DFT results

We ran r2SCAN+D3(BJ) on RuO4 (No. 15) (P = 3 GPa) and found that its computed band gap is 2.39 eV. When HfTi2PdNi3P4 (No. 6) (P = 6 GPa) is calculated with HSE06, the computed band gap is 0.00 eV. We ran HSE06 on K2TeAt6 (No. 87) and found that its computed band gap is 1.73 eV. When AgIn5 (No. 123) is calculated with HSE06, the computed band gap is 0.00 eV. We ran SCAN+rVV10 on SrPb2Te3 (No. 164) and found that its computed band gap is 1.38 eV. When Na3CaYS4 (No. 215) (cell parameters taken from Na3CaYSe4) is calculated with PBE0@PBE, the computed band gap is 4.35 eV. We ran r2SCAN on ZrZn2Sb (No. 119) and found that its computed band gap is 0.00 eV. We ran LDA on Ca2Zr2S3O3 (Fmm2) and found that its computed band gap is 1.17 eV. When YScTaNbO8 (No. 3) (+2% [100] uniaxial strain) is calculated with r2SCAN, the computed band gap is 4.07 eV. We ran r2SCAN+rVV10 on Ni3P2 (No. 115) (+3% [100] uniaxial strain) and found that its computed band gap is 0.00 eV. When ZnSiN2 (No. 166) is calculated with rSCAN, the computed band gap is 0.00 eV. When 2H-NbSe2 (No. 194) (+2% [11-20] uniaxial strain) is calculated with HISS, the computed band gap is 0.00 eV. Experiment gives unstrained NbSe2 (P63/mmc) a band gap of 0 eV (a metal, no gap).